Q: What does GGA-PBEsol give for cubic lutetium dihydride (+1.5% shear strain between [001] and [110]) (remark: without LO-TO splitting)?
A: The highest Γ-point phonon frequency is 1205 1/cm.
Experimentally, unstrained LuH2 (Fm-3m) has a highest zone-centre phonon of 1200 cm⁻¹ (powder, Raman spectroscopy).

Task: estimate the HISS+SOC result for ZnO (R3m).
Answer: theoretical Eg 3.41 eV
In the lab, ZnO (phase not stated) shows a band gap of 3.2 eV (near room temperature).

Task: estimate the BLYP result for barium metatantalate (BaTa₂O₆) (P-31m).
Answer: bulk modulus 94 GPa

Q: What does GGA-PBEsol give for Cd₄SnSe₃Te₂ (R3m)?
A: The density of states within about 0.2 eV of the Fermi energy is 0.195 states/eV per atom.

Q: What does HSE give for Ca4TeSI2 (P2/m)?
A: The ΔHf is -1.56 eV per atom.

Task: estimate the PBEsol+DMFT result for copper(II) selenite (CuSeO₃) (P-1) (at 6 GPa) (remark: not the ground state).
Answer: largest paramagnetic-state d-shell local moment at long times 0.918 Bohr magnetons and largest instantaneous d-shell moment m_inst 0.969 Bohr magnetons

Task: estimate the HSE result for molybdenum monocarbide (MoC) (Cmcm).
Answer: V/N 11.0 Å^3/atom

Task: estimate the GGA-PBEsol result for RbLiZnTe₂ (P3m1).
Answer: C13 13.43 GPa, C33 47.58 GPa, C44 15.08 GPa, ν_VRH 0.262, polycrystalline longitudinal sound velocity 3.139 km s⁻¹ and transverse acoustic velocity vT in polycrystalline form 1.784 km s⁻¹

Task: estimate the PET-OMat-S (machine-learned potential) result for NaSr₂AcTe₂Se₂ (P2/m) (+3% uniaxial strain along [010]).
Answer: elastic strain energy 5.133 meV per atom and σ_uniaxial (tensile > 0) 1.594 GPa

Q: What does GGA-PBEsol give for TiRu2Ge (P4/mmm)?
A: The lowest ω_opt(Γ) (< 0 if imaginary) is 162.7 1/cm, the linear CTE α_avg (300 K) is 7.568 ×10⁻⁶ K⁻¹ and the Grüneisen constant γ at room temperature is 2.016.

Task: estimate the optPBE-vdW result for VAg (Pmma).
Answer: density of states within about 0.2 eV of the Fermi energy 1.043 states/eV per atom and average Fermi velocity 2.627 10⁵ m/s

Q: What does HSEsol give for Sc₂N (R-3m)?
A: The Debye temperature from elastic constants is 554.7 K.

Task: estimate the SCAN+rVV10 result for HfZrO (P3m1).
Answer: theoretical Eg 0.00 eV

Q: What does SOGGA give for WMoPt₂ (P4/mmm)?
A: The lowest ω_opt(Γ) (< 0 if imaginary) is 97.26 1/cm.

Task: estimate the GGA-PBEsol result for SrIrNi (Imma).
Answer: lowest ω_opt(Γ) (< 0 if imaginary) 76.89 1/cm

Q: What does r²SCAN give for YZnNiGe₂ (F222)?
A: The theoretical Eg is 0.00 eV.

Q: What does rVV10 give for TaSn₃S₄Se₄ (P3m1) (remark: without LO-TO splitting)?
A: The highest Γ-point phonon frequency is 326 1/cm.

Q: What does GGA-PBEsol give for Cd₅SnS₄Te₂ (P3m1)?
A: The ΔHf is -0.43 eV per atom.

Task: estimate the GGA-PBEsol result for LuScTi₄Co₆ (I4/mmm) (at 2.5 GPa).
Answer: magnetization M 0.04 μ_B/atom

Q: What does r²SCAN give for AlBN₂ (P3m1) (at 4 GPa)?
A: The unit-cell edge length a is 2.842 Å, the c-axis lattice parameter is 4.630 Å, the theoretical density is 3.375 g/cm³, the mean nearest-neighbour (NN) spacing is 1.635 Å, the shortest bond length from B to its first coordination sphere is 1.513 Å and the maximum first-shell bond length around boron is 1.513 Å.

Task: estimate the GGA-PBEsol result for MgBe3Te4 (P-43m).
Answer: theoretical Eg 1.98 eV

Task: estimate the PBEsol+D3 result for delta-gallium(II) selenide (+2% uniaxial strain along [11-20]).
Answer: theoretical Eg 0.59 eV
Experimentally, GaSe (P63mc) has a band gap of 3.5 eV (film, 1 layer, 77 K, scanning tunnelling spectroscopy).

Q: What does r²SCAN give for MgTe (Cm)?
A: The mean high-frequency relative permittivity is 4.951 and the n∞ (orientational average) is 2.225.

Task: estimate the HSE result for K₂InLiTeSe (I2₁2₁2₁).
Answer: lowest ω_opt(Γ) (< 0 if imaginary) -110.4 1/cm

Task: estimate the HSE06+BSE result for LaCoH6 (R-3m) (-0.5% biaxial strain in the (0001) plane) (remark: doubtful).
Answer: binding energy of the first direct exciton 0.642 eV and refractive index at 589 nm including excitonic effects 2.726

Task: estimate the HSE result for SrLuCuSe3 (Cmcm).
Answer: V/N 24.0 Å^3/atom

Task: estimate the GGA-PBEsol result for Mo8Pd (I4/mmm).
Answer: V/N 15.3 Å^3/atom

Q: What does GGA-PBEsol give for CdHg₄S₅ (Imm2)?
A: The ΔHf is -0.29 eV per atom.

Task: estimate the PBEsol+D3 result for MgZn4Se3Te2 (Cm).
Answer: directional harmonic mean hole mass ⟨1/mh*⟩⁻¹ 0.256 m₀

Q: What does N12 give for LiCd₂GaTe₄ (I-42m) (at 1.5 GPa)?
A: The mean high-frequency relative permittivity is 7.794 and the n∞ (orientational average) is 2.792.

Task: estimate the PET-OMAD-S+D3(BJ) (machine-learned potential) result for zirconium(IV) sulfide (ZrS₂) (R-3m) (-0.5% biaxial strain in the (0001) plane).
Answer: elastic strain energy 0.504 meV per atom and ⟨σ∥⟩ (tension positive) -0.799 GPa

Task: estimate the r²SCAN result for Lu₂Ru₃Pt (R-3m) (on the lattice of La2Ru3Pt).
Answer: lowest ω_opt(Γ) (< 0 if imaginary) 17.53 1/cm